Calculations on TaTiC (P3m1) with r²SCAN yield a DOS within ~0.2 eV of EF of 0.894 states/eV per atom, an average band velocity magnitude at EF of 2.875 10⁵ m/s, an orientationally averaged unscreened plasma frequency of 4.407 eV, a Drude plasma frequency for light polarized in the basal plane of 4.318 eV, a Drude plasma energy ħω_p along the c axis of 4.580 eV and a product of resistivity and electron mean free path, averaged over directions of 8.345 10⁻¹⁶ Ω m².

With LDA, we obtain for IrCu2Nb (P4/mmm) a mean atomic volume of 13.3 Å³/atom.

Calculations on HfSiS (P4/nmm) with PBEsol yield a shear modulus (VRH average) of 104.1 GPa, a Hill Young's modulus EH of 253.3 GPa, a c11 of 278.0 GPa, a c12 of 87.93 GPa, a c13 of 86.89 GPa and a c33 of 262.6 GPa.

Calculations on RuSe2 (Pa-3) (pressurized to 6 GPa) with HSE06@PBE yield a theoretical min. direct gap of 1.104 eV.

With r²SCAN, we obtain for Al3NiPtRh (P4mm) a lowest ω_opt(Γ) (< 0 if imaginary) of 83.44 cm⁻¹, a ρab (phonon-limited, 300 K) of 12.83 μΩ cm, a phonon resistivity ρph parallel to c at room temperature of 12.68 μΩ cm, a total EPC strength λ of 0.432 and an electron mean free path at room temperature of 16.32 nm.

With PBEsol, we obtain for Na4HCl3 (Pm-3m) a mean atomic volume of 20.8 Å³/atom.

With r²SCAN, we obtain for B2NAs (P-4m2) (biaxial ε∥ = +1%, (001) plane) a mean atomic volume of 9.7 Å³/atom.

Calculations on AlRu2Ta3 (P4/mmm) with MACE-MPA-0 (machine-learned potential) yield a mean atomic volume of 16.4 Å³/atom.

With PBE+D3(BJ), we obtain for InAlPAs (P3m1) (-0.75% biaxial strain in the (0001) plane) a theoretical min. direct gap of 1.195 eV.

Calculations on BeLiAs (P4/nmm) with GW (G₀W₀@PBE) yield a theoretical band gap of 1.66 eV.

Calculations on MgPb2S2Se (I4/mmm) with PBE yield a harmonic average of the effective mass of holes over crystal directions of 0.417 m0.

Calculations on Sr4TeSe3 (Pm-3m) with PET-OMAD-S (machine-learned potential) yield a transverse wave speed cT in a polycrystalline solid of 2.341 km/s and a Debye temperature ΘD from the average sound velocity of 245.5 K.

Calculations on Ga3AlN4 (P-43m) with MS2 yield a theoretical min. direct gap of 2.507 eV. When Ga3AlN4 (alloy, P63mc) is measured, the band gap is 3.95 eV (film, 106 nm, 300 K, spectroscopic ellipsometry).

With PBEsol, we obtain for Al2InP2As (P3m1) a CBM effective mass of 0.34 m0.

Calculations on fluorite-type CoSi2 with LDA yield a DOS within ~0.2 eV of EF of 0.332 states/eV per atom, an average band velocity magnitude at EF of 7.686 10⁵ m/s, an orientationally averaged unscreened plasma frequency of 6.577 eV and a product of resistivity and electron mean free path, averaged over directions of 9.079 10⁻¹⁶ Ω m². In experiments on it, the plasma energy is 5.8 eV (optical).

Calculations on hexagonal GaN (biaxial ε∥ = +0.8%, (11-20) plane) with HSE06@PBE yield a theoretical min. direct gap of 3.044 eV. In the lab, unstrained GaN (2H, P63mc) shows a band gap of 3.44 eV (direct).